| compound | symmetry | case | experiment | method | remark | theoretical band gap [eV] |
|---|---|---|---|---|---|---|
| CaAuO2 | Cmmm | - | - | HSE06 | doubtful | 0.3 |
| Ga3PAsSb | P3m1 | - | - | PBEsol+D3(BJ) | - | 0.0 |
| orthorhombic CsPbBr3 | - | - | - | MGGAC | - | 3.6 |
| Ba3ZrTi2O9 | Cmmm | at 6 GPa | - | B3LYP | - | 4.0 |
| Mn2CrSiS6 | R3 | - | - | HISS | - | 0.0 |
| Ag2CuAl5 | Cmmm | - | - | PBEsol | - | 0.0 |
| Sr2NiI | P21/m | - | - | HSE06 | - | 0.0 |
| C5F2BrI2N | P21/c | - | - | HSE06+D3(BJ) | - | 4.1 |
| Ba2TlNbO6 | I4/m | - | - | HSE06 | - | 3.6 |
| Pd4Ag5 | Immm | - | - | HSE06 | - | 0.0 |
| In5GaAl2N2P6 | Cm | [001] axis strained uniaxially by -2% | - | vdW-DF2 | - | 0.0 |
| K3Na2AuO2Te | P-4m2 | under biaxial strain of +1% in the (001) plane | - | RS-DDH+SOC | - | 3.5 |
| TiMo2Si3Ge3 | C2 | +2.4% axial strain along [010] at fixed cross-section | - | HSE06 | - | 0.0 |
| Mo2SSe2Te | P3m1 | under biaxial strain of +1% in the (0001) plane | - | HSE06 | - | 0.7 |
| KRhGeS4 | Imma | using the AgRhGeS4 cell parameters | - | LDA | - | 1.1 |
| VCu2 | Immm | - | - | r2SCAN | - | 0.0 |
| InB4P2As3 | Imm2 | - | - | HSE06 | - | 0.0 |
| SOCl2 | P21/c | P = 1 GPa | - | r2SCAN+D3(BJ) | - | 3.9 |
| GaAlSe2 | I4/mcm | under biaxial strain of +1.5% in the (001) plane | - | r2SCAN | - | 0.3 |
| RbLiCdSe2 | I-4m2 | - | - | DD-RSH-CAM | - | 3.1 |
| MnP-type PdSi | Pnma | [010] axis strained uniaxially by +2.25% | unstrained PdSi (B31, Pnma): band gap 0 eV (a metal, no gap) | HSE12s | - | 0.0 |
| Ir7Pt | Fmm2 | - | - | LDA | - | 0.0 |
| Mo | Im-3m | - | band gap 0 eV (a metal, no gap) | HSE06 | - | 0.0 |
| Zn9Te2SeC9 | P-62m | - | - | PBEsol | - | 0.0 |
| Pd4FeNi4 | I4/mmm | - | - | HSE06 | - | 0.0 |
| NiAuPd3Al | P-6m2 | on the lattice of NiAuPd3In | - | optPBE-vdW | - | 0.0 |
| Ag3NbSeTe3 | R3m | Cm atomic arrangement with 50% mixed pairs | - | DD-RSH-CAM | - | 2.0 |
| NaAg2AlBr6 | Fm-3m | - | - | r2SCANh | - | 2.0 |
| Pb2SeTe | P3m1 | - | PbSe0.5Te0.5 (alloy, Fm-3m): band gap 0.3 eV (300 K, optical gap) | evGW0@r2SCAN | - | 1.5 |
| Nb9Ir | C2/m | - | - | PBEsol | - | 0.0 |
| B2 PdAl | - | [111] axis strained uniaxially by -1% | - | HISS | - | 0.0 |
| IrWO4 | I41md | [100] axis strained uniaxially by +0.8% | - | PBEsol | - | 0.0 |